Calculated properties

HSE03 run on ordered SrPt2Ga0.5Al1.5 (C222), potassium dopant on a strontium site (K_Sr), 1 in 6 finished: DOS within ~0.4 eV of EF = 0.371 states/eV per atom
r2SCAN+SOC run on BeZnSn2As4 (I-4) (remark: doubtful: it includes the strain energy of another functional's geometry) finished: formation enthalpy = -0.25 eV per atom
DFT-r2SCAN run on (110)-oriented Cu5YLa4 surface (P4/mmm), 5.0 Å film finished: DOS within ~0.2 eV of EF = 1.213 states/eV per atom
vdW-DF-cx run on (010)-oriented SnRh6Mg5 surface (Cmmm), 6.6 Å film (remark: doubtful: it includes the strain energy of another functional's geometry) finished: specific surface energy = 1.95 J/m2
r2SCAN+D3(BJ)-ATM+SOC run on Al4Au2YSi (P4/nmm), copper dopant on a gold site (Cu_Au) (5-fold site), 1 in 8 finished: substitutional energy = 0.95 eV
HISS run on Al4Cu3PdLa2 (C222), silver dopant on a copper site (Ag_Cu) (4-fold site), 1 in 9 finished: DOS within ~0.4 eV of EF = 0.510 states/eV per atom
DFT-r2SCAN run on IrTaSi (Pnma), scandium dopant on a tantalum site (Sc_Ta), 1 in 8 finished: substitutional energy = -0.91 eV
r2SCAN+D3(BJ) run on ordered Ba0.5Sr0.5Bi2O4 (Cm) (remark: doubtful) finished: a-axis length = 19.42 Å, lattice constant c = 6.080 Å
MACE-MPA-0 (machine-learned potential) run on CuNiYLa (Amm2), neutral vacancy on the yttrium sublattice (V_Y), 24-atom cell, from the pure elements finished: defect formation enthalpy ΔHf = 2.03 eV
DFT-HSE06 run on ordered Na2AgP0.5Sb0.5 (Amm2), germanium dopant on an antimony site (Ge_Sb), 1 in 4 (remark: doubtful: it includes the strain energy of another functional's geometry) finished: substitutional energy = 1.86 eV
WC run on (100)-oriented ordered Cd0.2Zn0.8Te surface (I-4), 14.6 Å film finished: calculated minimum direct band gap = 1.060 eV
HISS run on (100)-oriented B-type lutetium oxide surface, 11.2 Å film finished: calculated bandgap = 5.39 eV [experiment: bulk Lu2O3 (Ia-3): band gap 5.5 eV (optical edge)]
r2SCAN+SOC run on (100)-oriented NiEr2BaO5 surface (Immm), 3.7 Å film finished: electron affinity = 2.31 eV
DFT (LDA) run on BiSbTe3 (P21/m), sheet, 1 layer finished: cleavage energy Ecl = 0.29 J/m2
MVS run on (100)-oriented Nb2Si surface (I4/mcm), 12.3 Å film finished: calculated bandgap = 0.00 eV
DFT-HSE06 run on (100)-oriented PtCoFe2 surface (I-4m2), 3.6 Å film finished: total magnetic moment per atom = 2.30 Bohr magnetons per atom
DFT-r2SCAN run on La2Mg6Si3 (P31m), neutral vacancy on the magnesium sublattice (V_Mg) (7-fold site), 66-atom cell (remark: doubtful) finished: DOS within ~0.4 eV of EF = 0.286 states/eV per atom
DFT-HSE06 run on pyrite-type magnesium peroxide, palladium dopant on a magnesium site (Pd_Mg), 1 in 16 (remark: doubtful: it includes the strain energy of another functional's geometry) finished: substitutional energy = 5.57 eV
DFT-r2SCAN run on ScV2 (I4/mmm), (110) surface, 11.2 Å film finished: work function Φ = 3.98 eV
vdW-DF3-opt2 run on (001)-oriented CaCs2F4 surface (I4/mmm), 14.7 Å film finished: VBM depth below vacuum = 6.23 eV
DFT-HSE06 run on BiIrY (P-62m) (remark: doubtful: it includes the strain energy of another functional's geometry) finished: formation enthalpy = -0.80 eV per atom
PET-OMAD-S (machine-learned potential) run on IrTaTi2 (P4/mmm) finished: lowest ω_opt(Γ) (< 0 if imaginary) = 116.6 cm^-1
PET-OMat-S (machine-learned potential) run on Lu2S2Te (Immm) finished: Hill-averaged shear modulus GH = 26.25 GPa, VRH Young's modulus = 66.89 GPa, Hill-averaged Poisson ratio = 0.274, longitudinal sound velocity vl (polycrystalline) = 3.653 km s⁻¹, isotropic aggregate VS = 2.037 km s⁻¹, Debye temperature from elastic constants = 221.2 K
DFT-HSE06 run on Ag2CaS2 (P-3m1) finished: formation enthalpy = -1.00 eV per atom
SevenNet-0+D3(BJ) (machine-learned potential) run on ZrCu2Na2S4 (C2/m) finished: volume = 17.5 Å^3/atom
DFT-r2SCAN run on Al2Co2RhIrMn2 (P-4m2), ruthenium dopant on an iridium site (Ru_Ir), 1 in 4 finished: a-axis length = 4.149 Å, lattice constant c = 5.860 Å, mean dopant-site bond length (CN = 8) = 2.533 Å, ΔV/V (per-atom volumes) = -0.266 %
DFT-r2SCAN run on (10-10)-oriented NbHg2F6 surface (P-31m), 17.3 Å film finished: DOS within ~0.2 eV of EF = 0.104 states/eV per atom
r2SCAN+rVV10 run on Ti3PbO7 (P2_1/m), gold dopant on a lead site (Au_Pb), 1 in 4 finished: total spin magnetic moment of the cell = 1 μB, maximum atom-resolved spin moment = 0.514 μB
PET-OMat-S (machine-learned potential) run on LuLaB4C4 (P4/m) finished: Hill-averaged shear modulus GH = 108.8 GPa, VRH Young's modulus = 268.9 GPa, frequency of the highest optical mode at Γ in the computed cell = 1321 cm^-1, ΔH_mix relative to LuB2C2 (P4/mbm) and LaB2C2 (P4/mbm) = 26.95 meV atom⁻¹, Hill-averaged Poisson ratio = 0.235, longitudinal sound velocity vl (polycrystalline) = 7.075 km s⁻¹
DFT-PBEsol run on Mn2ScYCSi2 (Cm), vanadium dopant on a manganese site (site 1 of 2), 1 in 8 finished: DOS within ~0.4 eV of EF = 0.633 states/eV per atom, spin polarisation of the electronic states near the Fermi level = 4.81 %, total spin magnetic moment of the cell = 4.384 μB, maximum atom-resolved spin moment = 0.739 μB
DFT-r2SCAN run on Zn5CuIr2 (I4/mmm) finished: a-axis length = 5.345 Å, lattice constant c = 7.445 Å
DFT-r2SCAN run on (010)-oriented ordered Hg0.5Zn0.5Te surface (Pna2_1), 8.9 Å film finished: specific surface energy = 0.18 J/m2